Ti4O (space group Pm-3m); HSEsol; mean atomic volume 14 Å3/atom
TaW2 (space group No. 227); DFT (r2SCAN); resistivity ρ at 300 K 48 μΩ·cm
BaMgO2 (space group No. 129), at 4 GPa; SCAN0; calculated minimum vertical band gap 5.406 eV
PbSn2Te3 (space group P-3m1); DFT (r2SCAN); bulk elastic modulus 43 GPa
VRu (space group No. 129); DFT (LDA); mean atomic volume 13 Å3/atom [observed: VRu (Pm-3m): volume = 13.50 Å³/atom (diffraction)]
IrRuSi2 (space group No. 31); vdW-DF; average DOS within approximately ±0.2 eV of the Fermi level 0.304 states/eV per atom
cubic CaSiO3 perovskite, +1.5% biaxial strain in the (110) plane; hybrid DFT (HSE06); lowest zone-center optical phonon frequency (negative if imaginary) 200.6 cm^-1
HfTiVN3 (space group No. 156); DFT (r2SCAN); a 3.066 Å; length of lattice vector c 7.338 Å; ρ 8.877 g/cc; mean nearest-neighbour distance 2.133 Å; minimum first-shell distance around Hf 2.187 Å; longest Hf–neighbour distance in the first coordination sphere 2.214 Å
MgTl2Se4 (space group No. 166); mTASK; calculated bandgap energy 0.9 eV
W2SnSe4STe (space group No. 8); rVV10; mean atomic volume 24 Å3/atom
Sr2CaAu3Si6 (space group No. 12); DFT-PBEsol; ρ 6.521 g/cc; mean nearest-neighbour distance 2.661 Å; a 7.113 Å; length of lattice vector c 6.107 Å; β (conventional cell) 113.6 degrees; average distance from the Au site to its 6 nearest neighbors 2.533 Å
ReFeNi (space group P3m1); DFT (r2SCAN) (remark: not the ground state; doubtful); lowest zone-center optical phonon frequency (negative if imaginary) 55.77 cm^-1